First-principles data

ScTaB2 [Pmn21], -0.75% uniaxial strain along [010] by GGA-PBEsol -> average volume per atom 11.8 Å3/atom
bcc Fe [Im-3m] by r²SCAN -> average volume per atom 11.7 Å3/atom; vs observed: volume = 11.64 Å³/atom (10 K, diffraction)
CaGa2P2 [P63/mmc, hexagonal] by PET-OMAD-S (machine-learned potential) -> average volume per atom 20.5 Å3/atom
AlCuO8W2 [P2, monoclinic] by GGA-PBE -> average volume per atom 10.7 Å3/atom
zinc-blende AlAs [F-43m], +1% biaxial strain in the (001) plane by CHGNet 0.3.0 (machine-learned potential) -> average volume per atom 23.6 Å3/atom; vs observed: unstrained AlAs (F-43m): volume = 22.67 Å³/atom (diffraction)
Ca2MgPdHg [Imm2] by GGA-PBE -> average volume per atom 25.6 Å3/atom
Cl2CuF2Sc [P4mm, tetragonal] by DFT-LDA -> average volume per atom 15.3 Å3/atom
MnFePtNi [Pmmm], +1.5% uniaxial strain along [100] by PET-OMat-S (machine-learned potential) -> average volume per atom 12.9 Å3/atom